Computed values

Al₆As₄GaP₃ [No. 12] was studied in DFT (PBEsol), where its θD^el equals 384.2 K.

Within SevenNet-0 (machine-learned potential), Bi₂ILaO₄ [No. 123] is found to have a mean atomic volume of 20.1 Å³/atom. Experiment gives Bi2ILaO4 (P4/mmm) a volume of 19.32 Å³/atom (diffraction).

YLiSTe [R-3m] was studied in r2SCAN meta-GGA, where its cell length a equals 4.515 Å, its c equals 34.14 Å, its mass per unit volume equals 4.224 g/cc and its ⟨dNN⟩ equals 2.737 Å.

Within HSE06 hybrid DFT, O₂SrZn [No. 63] is found to have a formation energy per atom of -2.17 eV/atom.

Within HSE06 hybrid DFT, MgVPb [P4/nmm] (at 4 GPa) is found to have a calculated energy band gap of 0.00 eV.

Within r2SCAN meta-GGA, GeHfIrLi [No. 216] (+1.5% shear deformation between [001] and [110]) is found to have a strain energy of 1.151 meV/atom and a shear stress of 1.636 GPa.

Within HSE06 hybrid DFT, F₆NaNb [No. 225] is found to have a calculated energy band gap of 7.74 eV.

C₂Fe₂La [No. 139] ((001) biaxial strain, ε = +3%) was studied in MACE-MPA-0 (machine-learned potential), where its strain energy equals 15.07 meV/atom and its average in-plane normal stress (+ tensile, − compressive) equals 6.818 GPa.

Within DFT (PBEsol), Hf4FeNi [P4/mmm] is found to have a lowest q = 0 optical phonon frequency ν_opt (minus sign if imaginary) of 45.94 1/cm.

Within r2SCANh, N₂OSr₃Zn [No. 123] is found to have a calculated energy band gap of 1.85 eV.

Ti2BTe [R-3m] was studied in LDA (VWN), where its calculated energy band gap equals 0.00 eV.

Within HSE06 hybrid DFT, BiO₆PbPt [No. 149] is found to have a bulk modulus of 111 GPa.

BCs₃OS₂ [No. 6] was studied in DFT (PBEsol) (remark: doubtful: the cell and its end members may not have kept one structure), where its alloy formation enthalpy from the P63/m parent compounds Cs₃BO₃ and Cs₃BS₃ equals 0.599 meV/atom.

Hg₃Se₂Te [No. 5] was studied in DFT (PBEsol), where its cell length a equals 7.703 Å, its cell length b equals 4.298 Å, its c equals 9.823 Å, its mass per unit volume equals 9.063 g/cc, its ⟨dNN⟩ equals 2.579 Å and its lattice parameter β (conventional cell) equals 91.16 degrees.

Within AM05, Ba2Bi2S5 [C2/m] is found to have a formation energy per atom of -1.17 eV/atom.

Within HSE03, Al₇Ba₂Mg [No. 115] is found to have a calculated energy band gap of 0.00 eV.

Within DFT (PBEsol), MgO₅TiZr [No. 36] (P = 2 GPa) is found to have a mean atomic volume of 12.2 Å³/atom.

Within r2SCAN meta-GGA, Ta8AlGaGe2 [P422] (-2.4% biaxial strain in the (001) plane) is found to have a calculated energy band gap of 0.00 eV.

Within evGW@r2SCAN, F₂NiO₂ [No. 2] is found to have a calculated energy band gap of 3.37 eV.

Within PET-OMAD-S (machine-learned potential), TaHfMo2P4 [Pmm2] is found to have a bulk modulus of 191 GPa.

S₂Zr [No. 166] (P = 1 GPa) was studied in HSE06+D3(BJ), where its lowest q = 0 optical phonon frequency ν_opt (minus sign if imaginary) equals 176.4 1/cm.

Within HSE06 hybrid DFT, CoCsS₂ [No. 71] is found to have a mean atomic volume of 30.6 Å³/atom.

Within SevenNet-l3i5+D3(BJ) (machine-learned potential), F [Fmmm] (at 2 GPa) (remark: doubtful: it relaxed to a cell whose proportions differ from the given one's by over 8%) is found to have a mean atomic volume of 11.5 Å³/atom.

Within DFT (PBEsol), ordered Na₀.₅Li₁.₅BF₅ [No. 12] (remark: without LO-TO splitting) is found to have a highest Γ-point phonon frequency of 1074 1/cm.

Ba₂I₂MgO₂ [No. 139] was studied in LAK (remark: doubtful), where its hole effective mass (harmonic mean over directions) equals 0.869 m_e.

In4P3As [Pmm2] was studied in r2SCAN meta-GGA, where its formation energy per atom equals -0.38 eV/atom.

Within AK13, ordered KNa₀.₅Li₀.₅Se [No. 115] is found to have a mean high-frequency relative permittivity of 3.033, a n∞ (orientational average) of 1.742 and a signed birefringence (nε − nω) of -0.021.

AlCo₂Ta [No. 123] was studied in DFT (PBEsol) (remark: without LO-TO splitting), where its highest Γ-point phonon frequency equals 349 1/cm.

CdKNaS₂Se₂Si [No. 1] was studied in r2SCAN+D3(BJ), where its electron band mass equals 0.25 m_e.

Rh₂Ti [No. 10] was studied in HISS, where its mean atomic volume equals 13.9 Å³/atom.

Within DFT-LDA, C₃CrSiTa [No. 156] (remark: doubtful: it includes the strain energy of another functional's geometry) is found to have a formation energy per atom of 0.25 eV/atom.

chalcopyrite As₂GeMg (P = 2 GPa) was studied in evGW0@r2SCAN, where its calculated energy band gap equals 1.79 eV.